crystal; space group; system; theory; calculated lowest direct band-gap energy E_dir [eV]; measured
beta-PbO; Pbcm; started as Pca21; optB88-vdW; 1.971; PbO (P4/nmm): smallest direct gap 2.84 eV (300 K, optical absorption)
trigonal Cd4SeTe3; P3m1, No. 156; -; LDA (VWN); 0.179; -
InGaS2; -; isolated sheet, in-plane εxx = εyy = -1%; GGA-PBEsol; 2.313; -
trigonal WMoTe4; P-3m1, No. 164; +2% [0001] uniaxial strain; HSE06@PBE; 1.479; -